{"formula": "hexagonal MnFeSb", "sg": "P-62m", "xc": "DFT-PBEsol", "volume [A^3/atom]": 15}
{"formula": "SnMgO2", "case": "2D form", "xc": "DFT (LDA)", "remark": "without LO-TO splitting", "highest phonon wavenumber at q = 0 (without LO–TO splitting) [cm⁻¹]": 646}
{"formula": "orthorhombic CdSeO3", "sg": "Pnma", "case": "+2.4% biaxial (010) strain at constant perpendicular cell length", "xc": "DFT-PBE", "E(ε) − E(0) [meV per atom]": 7.533, "avg. in-plane stress (+ = tension) [GPa]": 3.187}
{"formula": "rhombohedral CdSnPBi", "sg": "R3m", "xc": "PET-OMat-S (machine-learned potential)", "volume [A^3/atom]": 33}
{"formula": "rhombohedral SiSn", "sg": "R3m", "xc": "DFT-PBE", "remark": "doubtful", "DOS near E_F (about ±0.2 eV) [states/eV per atom]": 0.128}
{"formula": "orthorhombic B4N3As", "sg": "Amm2", "xc": "r2SCAN+rVV10", "crystal density [g/cc]": 3.022, "average nearest-neighbor distance [angstrom]": 1.546, "lattice constant a [angstrom]": 2.714, "lattice parameter b [angstrom]": 13.51, "cell length c [angstrom]": 9.601, "mean As-site bond distance (CN = 3) [angstrom]": 1.753}
{"formula": "orthorhombic ScGaAlN3", "sg": "Cmcm", "xc": "DFT-PBE", "E_form [eV/atom]": -0.9}
{"formula": "W2SSe3", "case": "sheet, +1.6% uniaxial strain in its plane, at right angles to a shortest lattice vector, other dimensions held", "xc": "HSE06@PBE", "remark": "doubtful", "ionization potential (IP) [eV]": 5.6}
{"formula": "tetrataenite (FeNi)", "case": "under an applied pressure of 10 GPa", "measured": "FeNi (alloy, Fm-3m) at ambient pressure: saturation moment per atom 1.64 μB (magnetic induction)", "xc": "DFT-r2SCAN", "net magnetic moment μ [Bohr magnetons per atom]": 1.7}
{"formula": "trigonal InGaAlP3", "sg": "P3m1", "xc": "DFT-PBEsol", "remark": "without LO-TO splitting", "highest phonon wavenumber at q = 0 (without LO–TO splitting) [cm⁻¹]": 435}
{"formula": "CeMg2Si2-type BaPd2As2", "xc": "LDA (VWN)", "DOS near E_F (about ±0.2 eV) [states/eV per atom]": 0.483}
{"formula": "tetragonal CoCuAl2", "sg": "P4/mmm", "xc": "LDA (VWN)", "DOS near E_F (about ±0.2 eV) [states/eV per atom]": 0.527, "mean carrier speed at the Fermi energy [10⁵ m/s]": 4.297, "largest local spin magnetic moment μ_spin [Bohr magnetons]": 0.000}
{"formula": "tetragonal Cr4MnSi3", "sg": "I4/mcm", "xc": "DFT-PBE", "volume [A^3/atom]": 12}
{"formula": "cubic AlB3P4", "sg": "P-43m", "case": "uniaxially strained by +3% along [111]", "xc": "DFT (LDA)", "lattice constant a [angstrom]": 4.786, "crystal density [g/cc]": 2.780, "average nearest-neighbor distance [angstrom]": 2.039, "shortest center-to-vertex distance in the Al coordination polyhedron [angstrom]": 2.222, "longest center-to-vertex distance in the Al coordination polyhedron [angstrom]": 2.244, "average Poisson strain [%]": -0.466}
{"formula": "SnS2", "case": "2D form", "xc": "DFT-r2SCAN", "E_vac − E_CBM [eV]": 5.2}
{"formula": "anti-CdI2-type Ta2C", "measured": "a = 3.1, c = 4.93 Å (hexagonal), density 15.05 g/cm³ (Mo2C type, x-ray)", "xc": "DFT-PBEsol", "lattice constant a [angstrom]": 3.097, "cell length c [angstrom]": 4.923, "crystal density [g/cc]": 15.18, "average nearest-neighbor distance [angstrom]": 2.179, "shortest center-to-vertex distance in the Ta coordination polyhedron [angstrom]": 2.179, "longest center-to-vertex distance in the Ta coordination polyhedron [angstrom]": 2.179}